Calculated properties

PET-MAD-S 1.6 (machine-learned potential) run on beta-HGaO₂ finished: volume = 7.9 Å^3/atom [experiment: HGaO2 (Pnma): volume = 8.21 Å³/atom (303 K, diffraction)]
GGA-PBEsol run on ZrMoN2 [P-6m2], -0.5% biaxial strain in the (0001) plane finished: mean density of states in a window of roughly ±0.2 eV centred on EF = 0.479 states/eV per atom, average vF = 2.678 10⁵ m/s, E_strain = 0.647 meV/atom, average of the two in-plane principal stresses (tension taken as positive) = -2.163 GPa
GGA-PBEsol run on Pd₃Mg₂O₈ [P6₃mc], sheared by +3.38% between the [11̄00] and [0001] axes finished: average nearest-neighbour interatomic distance = 1.979 Å, minimum first-shell coordination distance d_min of Pd = 1.974 Å, distance from palladium to the furthest atom in its first coordination sphere = 2.035 Å
PET-OMat-S (machine-learned potential) run on Al₂Ga₃InN₆ [Cm] finished: arithmetic mean of the Voigt and Reuss shear moduli = 99.20 GPa, Young's modulus E in the Hill approximation = 247.8 GPa
Buckingham (force field) run on titanium(IV) oxide [Fd3̄m], (001) plane strained biaxially by +1.5% finished: volume = 25.6 Å^3/atom [experiment: unstrained TiO2 (P42/mnm): volume = 10.39 Å³/atom (300 K, diffraction)]
MACE-MPA-0 (machine-learned potential) run on LaCuOTe [P4/nmm] finished: formation energy per atom = -1.97 eV per atom
GGA-PBEsol run on SrPbTi2O6 [Fm-3m], on the lattice of SrCaTi2O6 finished: average nearest-neighbour interatomic distance = 2.094 Å, mean distance between the lead site and the 12 closest atoms = 2.735 Å
GGA-PBE run on PbCa₂Br₆ [P3̄m1] finished: volume = 31.8 Å^3/atom
PW91 run on PdCoGe₂ [Pmn2₁], +1.5% axial strain in the [100] direction finished: mean density of states in a window of roughly ±0.2 eV centred on EF = 0.400 states/eV per atom, E_strain = 0.505 meV/atom, longitudinal stress in uniaxial tension (+) or compression (−) = 0.808 GPa
r²SCAN run on Al₂CuAg [P6̄m2], (0001) biaxial strain, ε∥ = -1.5%, ε⊥ = 0 (remark: doubtful) finished: E_strain = 6.006 meV/atom
GGA-PBEsol run on Ba₈Sb₄OH₂ [I4/mmm], (001) biaxial strain, ε∥ = +2.4%, ε⊥ = 0 finished: theoretical bandgap = 0.59 eV
GGA-PBE run on alpha-germanium(II) telluride, (0001) plane strained biaxially by -2% finished: E_strain = 6.337 meV/atom, average of the two in-plane principal stresses (tension taken as positive) = -1.785 GPa
GGA-PBE run on indium(II) telluride, nanosheet finished: theoretical bandgap = 1.73 eV
HSE06@PBE run on MgNaHBr₂ [Pmmm], at 0.5 GPa finished: theoretical bandgap = 4.79 eV
GGA-PBE run on TaBiS5 [Pm] finished: volume = 30.4 Å^3/atom
GGA-PBE run on MgZnO2 [Cm] finished: theoretical bandgap = 1.78 eV [experiment: Mg0.5Zn0.5O (alloy): band gap = 4.5 eV (film, metastable solid solution)]
GGA-PBE run on VHf₂N₃ [Immm], without spin polarization (remark: doubtful: it includes the strain energy of another functional's geometry) finished: relative energy vs. FM start = 71.64 meV per V atom
PBE+U run on Mn2Pb5BiO10 [I4/mmm] finished: volume = 15.1 Å^3/atom
GGA-PBE run on SnAuIn₃ [Cm], [010] axis strained by -3%, remaining dimensions unchanged finished: average nearest-neighbour interatomic distance = 2.951 Å, minimum first-shell coordination distance d_min of In = 2.822 Å, distance from indium to the furthest atom in its first coordination sphere = 3.223 Å
LDA run on BaWO3 [Pm-3m] finished: bulk elastic modulus = 228 GPa
MACE-MPA-0 (machine-learned potential) run on NaCdSb [Pnma], -0.8% biaxial strain in the (001) plane finished: lowest zone-center optical phonon frequency (negative if imaginary) = 38.43 cm^-1
GGA-PBEsol run on AlGa₅In₂P₈ [P3m1], +3% axial strain in the [11̄00] direction finished: volume = 21.8 Å^3/atom
GW (G0W0@LDA) run on SnPbO₂ [P4mm], (001) plane strained biaxially by +3.6% finished: theoretical lowest direct band-gap energy E_dir = 2.598 eV
r²SCAN run on ZnCdK₂Sb₂ [P6̄m2] finished: bulk elastic modulus = 26 GPa
MEAM (force field) run on CuCo₅ [P6̄m2], (0001) plane strained biaxially by -3% finished: E_strain = 24.52 meV/atom, average of the two in-plane principal stresses (tension taken as positive) = -12.42 GPa
LDA run on nitratine (NaNO3) [R-3c], at 1.5 GPa finished: volume = 10.9 Å^3/atom [experiment: NaNO3 (R-3c) at ambient pressure: volume = 12.48 Å³/atom (293 K, diffraction)]
GGA-PBEsol run on TaNb5P6 [Cm] finished: theoretical bandgap = 0.00 eV
SevenNet-0 (machine-learned potential) run on In3GaSe3S, sheet, -1.2% biaxial strain in its plane finished: E_strain = 2.230 meV/atom, average in-plane stress σ2D (+ tensile, − compressive) = -0.897 N/m
vdW-DF-C09 run on ZnCu2SnO4 [P4mm] (remark: doubtful) finished: mean density of states in a window of roughly ±0.2 eV centred on EF = 0.295 states/eV per atom
HSE06@PBE run on CdKCO₃F [P6̄m2] finished: theoretical lowest direct band-gap energy E_dir = 3.757 eV [experiment: optical gap = 5.11 eV (powder, diffuse reflectance)]
GGA-PBEsol run on Pb4S2SeTe [Cmmm], +1% uniaxial strain along [010] finished: volume = 28.6 Å^3/atom
RPBE run on ReSeTe, nanosheet (remark: doubtful) finished: work function = 3.49 eV